Simulation summary

Task: estimate the r²SCAN result for Pd9Cu2Zn [P4/mmm, no. 123].
Answer: unscreened plasma energy of free electrons 5.97 eV, least unscreened plasma energy over polarisations 5.77 eV, plasmonic quality −ε1/ε2 at 633 nm 0.71, sunlight absorbed by an opaque piece 27 %, daylight through a 10 nm film 25 % and width of hyperbolic range 0.00 eV

Task: estimate the r2SCAN+U result for gillespite-type SrCrSi4O10.
Answer: bulk over shear modulus 2.62, longitudinal sound speed 6.88 km/s, transverse sound speed 3.46 km/s, mean sound speed 3.88 km/s, Debye temperature 484 K and minimum lattice thermal conductivity 1.3 W/(m K)

Q: What does r2SCAN + SOC give for Ba8P3NCl4 [R-3m]?
A: The valence spin splitting is 0.00 meV, the valence spin splitting coefficient α is 0.00 eV Å, the conduction spin splitting is 0.00 meV and the conduction spin splitting coefficient α is 0.00 eV Å.

Task: estimate the r2SCAN+rVV10 result for rhombohedral BiI3 [R-3].
Answer: bulk modulus 12 GPa
When BiI3 (R-3) is measured, the bulk modulus is 14 GPa (trigonal layered R-3, synchrotron XRD in diamond anvil cell).

Q: What does r²SCAN give for SrCaPdSi3 [Fmmm, no. 69]?
A: The formation energy is -0.70 eV per atom.

Q: What does r²SCAN give for HfRhGa4 [Cmcm, no. 63]?
A: The volume is 16.5 Å³ per atom.

Task: estimate the r2SCAN+rVV10 result for Ra5SrSe6 [C2/m, no. 12].
Answer: nearest neighbours (Sr–Se) 3.24 Å and nearest neighbours (Ra–Se) 3.35 Å

Q: What does r²SCAN give for Pd5CuAl4 [P4/mmm, no. 123]?
A: The wavelength (dip in reflectance) is 410 nm and the reflectance (dip in reflectance) is 30 %.

Task: estimate the r2SCAN+rVV10 result for C9H7N3 [P-1, no. 2].
Answer: calculated least direct gap 2.28 eV

Q: What does r2SCAN+rVV10 give for Tl3Dy3HfS8 [R-3m, no. 166]?
A: The electron density of states mass is 0.81 m_e, the effective density of conduction states at 300 K is 1.8e+19 per cm³, the distance to the next conduction band is 0.38 eV, the hole mass is 0.40 m_e, the hole density of states mass is 0.49 m_e and the effective density of valence states at 300 K is 8.6e+18 per cm³.

Q: What does r²SCAN give for lithium hexafluorogallate [Pna21, no. 33]?
A: The distance to the next valence band is 0.00 eV.

Q: What does r²SCAN give for Au2In3Sn [R3m]?
A: The electrons per atom (filled shells, Sn 5s) is 1.5, the band centre from the Fermi level (filled shells, Sn 5s) is -7.17 eV, the electrons per atom (filled shells, Sn 5p) is 2.5 and the band centre from the Fermi level (filled shells, Sn 5p) is -3.52 eV.

Q: What does r2SCAN+rVV10 give for Ag(AsF6)2 [P-1, no. 2]?
A: The mean Bader charge (Ag) is 1.37 e, the mean Bader charge (As) is 3.25 e and the mean Bader charge (F) is -0.66 e.

Task: estimate the HSE result for Ni8Ir2Ge [C2/m].
Answer: calculated band gap 0.00 eV

Task: estimate the r²SCAN result for Na2Be2F7 [C2/m, no. 12].
Answer: calculated band gap 1.03 eV

Q: What does r²SCAN give for Sc2MgCo5B2 [P4/mbm, no. 127]?
A: The electrons per atom (filled shells, Sc 3d) is 1.9, the band centre from the Fermi level (filled shells, Sc 3d) is -2.11 eV, the electrons per atom (filled shells, Co 3d) is 7.9, the band centre from the Fermi level (filled shells, Co 3d) is -1.70 eV, the electrons per atom (filled shells, B 2p) is 2.8 and the band centre from the Fermi level (filled shells, B 2p) is -3.86 eV.

Task: estimate the r2SCAN+rVV10 result for C8H20N2NiO6 [P21/c, no. 14].
Answer: field gradient Vzz (N) -6.54 ×10²¹ V/m², field gradient's asymmetry (N) 0.46, quadrupole coupling size (N) 3.23 MHz, highest NQR line (N) 2.80 MHz, field gradient Vzz (Ni) -7.36 ×10²¹ V/m² and field gradient's asymmetry (Ni) 0.43

Q: What does r²SCAN give for La4ZrSn3 [I4/mcm, no. 140]?
A: The electrons per atom (filled shells, Sn 5s) is 1.3, the band centre from the Fermi level (filled shells, Sn 5s) is -7.31 eV, the electrons per atom (filled shells, Sn 5p) is 2.9 and the band centre from the Fermi level (filled shells, Sn 5p) is -2.00 eV.

Task: estimate the r²SCAN result for Zr2Pd4Au3 [C2/m, no. 12].
Answer: interband ε2 (0.5 eV) 60, interband ε2 (0.75 eV) 28, interband ε2 (1 eV) 20, interband ε2 (1.25 eV) 17, interband ε2 (1.5 eV) 19 and interband ε2 (2 eV) 21

Task: estimate the r2SCAN+rVV10 result for C20H13Cl2N3 [P-1, no. 2].
Answer: distance to the next valence band 0.06 eV

Q: What does r²SCAN give for NbRu5 [Cmmm, no. 65]?
A: The elastic constant (C11) is 432 GPa, the elastic constant (C12) is 216 GPa, the elastic constant (C13) is 241 GPa, the elastic constant (C22) is 421 GPa, the elastic constant (C23) is 225 GPa and the elastic constant (C33) is 423 GPa.

Task: estimate the r²SCAN result for Y3PdAu2 [P4/mmm].
Answer: nearest neighbours (Y–Pd) 3.05 Å and nearest neighbours (Y–Au) 3.09 Å

Task: estimate the r²SCAN result for HoCr2Si2 [I4/mmm, no. 139].
Answer: interband ε2 (0.5 eV) 8.1, interband ε2 (0.75 eV) 27, interband ε2 (1 eV) 24, interband ε2 (1.25 eV) 18, interband ε2 (1.5 eV) 12 and interband ε2 (2 eV) 29

Task: estimate the r²SCAN result for In3Sn [Immm, no. 71].
Answer: field gradient Vzz (Sn) -3.38 ×10²¹ V/m² and field gradient's asymmetry (Sn) 0.34

Q: What does r²SCAN give for Rb4K2In2O5 [C2/m, no. 12]?
A: The electrons per atom (filled shells, In 5p) is 1.2, the band centre from the valence band top (filled shells, In 5p) is -2.29 eV, the electrons per atom (filled shells, O 2p) is 5.2 and the band centre from the valence band top (filled shells, O 2p) is -1.61 eV.

Q: What does r2SCAN+U give for Dy2V2O7 [Fd-3m]?
A: The bulk over shear modulus is 2.16, the longitudinal sound speed is 6.97 km/s, the transverse sound speed is 3.73 km/s, the mean sound speed is 4.17 km/s, the Debye temperature is 552 K and the minimum lattice thermal conductivity is 1.6 W/(m K).

Task: estimate the r²SCAN result for Sc2Ru5ZnSi2 [P4/mbm, no. 127].
Answer: site moments (Sc) -0.04 μB

Task: estimate the r²SCAN result for CaCu2ZnSi [Imm2, no. 44].
Answer: nearest neighbours (Cu–Si) 2.30 Å, nearest neighbours (Zn–Si) 2.43 Å and nearest neighbours (Ca–Cu) 3.12 Å

Q: What does r2SCAN + SOC give for Na3Al(BO3)2 [P-3m1]?
A: The valence spin splitting is 0.00 meV, the valence spin splitting coefficient α is 0.00 eV Å, the conduction spin splitting is 0.00 meV and the conduction spin splitting coefficient α is 0.00 eV Å.

Q: What does r²SCAN give for BaAuSn2 [C2/c, no. 15]?
A: The volume is 29.4 Å³ per atom.

Task: estimate the r²SCAN result for GdRh2B2C [I4/mmm].
Answer: permittivity at 633 nm (ε1) 3.3 and permittivity at 633 nm (ε2) 18

Q: What does HSE give for RbK2Cu3Sb2 [R-3m]?
A: The calculated least direct gap is 1.81 eV, the calculated band gap with spin-orbit coupling is 1.80 eV and the calculated least direct gap with spin-orbit coupling is 1.80 eV.